Simulation summary

1. ordered In0.8Ga0.2P0.2As0.8 (Cm): MACE-MPA-0 (machine-learned potential) V/N 27.8 Å³ per atom
2. AlO3Y (Imma): r2SCAN meta-GGA V/N 10.1 Å³ per atom; vs experimental value: AlO3Y (P63/mmc): volume 12.34 Å³/atom (diffraction)
3. Ba2Mg6Si3 (P-62m): SevenNet-l3i5 (machine-learned potential) V/N 26.5 Å³ per atom
4. LaYNi2O5 (Pm): PET-MAD-S 1.6 (machine-learned potential) V/N 12.3 Å³ per atom
5. Cs4Sn2BrCl3I4 (C2/m): r2SCAN meta-GGA V/N 43.9 Å³ per atom
6. La3Y3P2S4 (Cm): DFT (PBEsol) V/N 23.0 Å³ per atom
7. Co6V7 (R-3m): MACE-MPA-0 (machine-learned potential) V/N 11.9 Å³ per atom
8. K4SnPbSe2Te2 (Pm): DFT (PBEsol) V/N 39.2 Å³ per atom
9. ordered Ga0.4Al0.3In0.3P0.4Sb0.6 (Cm): DFT (PBEsol) V/N 26.7 Å³ per atom
10. Ge2HfTa2 (P4/mbm): SCAN+rVV10 V/N 16.6 Å³ per atom
11. BiBrMnS2 (C2/m): DFT (PBEsol) (remark: not the ground state) V/N 22.5 Å³ per atom
12. Cu9LiNi2 (P-3m1): WC V/N 11.1 Å³ per atom